When rhombohedral LiAsO<sub>3</sub> (space group R3c, rhombohedral) is calculated with AFQMC on the volume (with the RPA's size correction and r2SCAN's curve), the volume from auxiliary-field quantum Monte Carlo is 8.38 A^3/atom and the auxiliary-field QMC bulk modulus B is 192.9 GPa. In the lab, LiAsO3 (R-3) shows a volume of 9.48 Å³/atom (diffraction).
We ran HSE06 on wolframite-type NiMoO<sub>4</sub> and found that its formation energy is -1.8 eV per atom. Measurements on NiMoO4 (C2/m) find a formation enthalpy of -251.3 kcal/mol, or -1.816 eV/atom (298 K).
We ran r2SCAN on tetragonal vanadium ruthenium silicide (V<sub>3</sub>Ru<sub>4</sub>Si) (space group P4/mmm, tetragonal) and found that its ρ<sub>calc</sub> is 9.25 g/cm³, its energy above the convex hull of competing phases is -3 meV per atom, its atomisation energy per atom is 5.96 eV per atom and its DOS(E<sub>F</sub>) is 0.55 per eV per atom.
When the (11-20) trigonal Sr<sub>3</sub>ZnAs<sub>2</sub>O<sub>9</sub> surface (space group P-3m1, trigonal) is calculated with r2SCAN (remark: perhaps lowered by a distortion), the surface energy σ is 0.6 J/m^2.
We ran r2SCAN on BiCo2O6 (space group P-31m) and found that its rigidity modulus is 87 GPa and its modulus of elasticity in tension is 213 GPa.
We ran r2SCAN on the (100) surface of Fe10AlB3 (space group Fm-3m) and found that its vacuum work function is 4.4 eV.
We ran r2SCAN on BaGdSb (space group I4/mmm) and found that its formation energy is -1.1 eV per atom.
We ran r2SCAN+rVV10 on Sr3Pd4As4 (space group Pmmm) and found that its compression modulus is 85 GPa.
We ran HSE06 on trigonal Ba<sub>2</sub>H<sub>3</sub>I (space group P-3m1, trigonal) and found that its theoretical direct gap E<sub>g</sub>^dir is 3.56 eV.
We ran r2SCAN on the (010) surface plane of gudmundite (FeSbS) (spin-paired calculation) and found that its VBM depth below vacuum is 4.8 eV.
When BaSrSiS4 (space group P21/m) is calculated with derived from diffusion Monte Carlo on cohesion (with LDA's fixed nodes) and from the RPA on formation and cohesion (on r2SCAN's orbitals), the RPA underestimation of the cohesive energy is 0.14 eV per atom.
When the (310) orthorhombic Cu<sub>2</sub>InSe<sub>2</sub>S surface (space group Cmc2<sub>1</sub>, orthorhombic) is calculated with r2SCAN, the surface energy σ is 0.5 J/m^2.
When the (107) surface plane of tetragonal Cr<sub>2</sub>Rh<sub>3</sub> intermetallic (space group I4/mmm, tetragonal) is calculated with r2SCAN, the surface energy σ is 2.2 J/m^2.
When tetragonal barium niobium oxide (BaNb<sub>7</sub>O<sub>9</sub>) (space group P4/mmm, tetragonal) is calculated with r2SCAN, the total magnetic moment per atom is 0.0 μB/atom.
We ran r2SCAN+U on monoclinic bismuth manganese oxide (Bi<sub>2</sub>Mn<sub>2</sub>O<sub>7</sub>) (space group C2/m, monoclinic) and found that its ρ<sub>calc</sub> is 6.24 g/cm³, its energy above the convex hull of competing phases is 405 meV per atom and its DOS(E<sub>F</sub>) is 0.21 per eV per atom.
We ran r2SCAN on orthorhombic Sm<sub>4</sub>O<sub>4</sub>Se<sub>3</sub> (space group Amm2, orthorhombic) (remark: 4f moments left out) and found that its total magnetic moment per atom is 0.0 μB/atom.